{"formula": "AlTaO4", "sg": "#12", "xc": "BEEF-vdW", "volume [Å³ per atom]": 12.1, "experimental value": "volume = 11.73 Å³/atom (diffraction)"}
{"formula": "NaPS", "sg": "P21/m", "xc": "optPBE-vdW", "remark": "without LO-TO splitting", "highest zone-center phonon frequency [cm⁻¹]": 517}
{"formula": "K2SrIn", "sg": "#123", "xc": "HSE06", "volume [Å³ per atom]": 51.3}
{"formula": "BaZnNiGa", "sg": "#160", "xc": "PBEsol", "volume [Å³ per atom]": 22.2}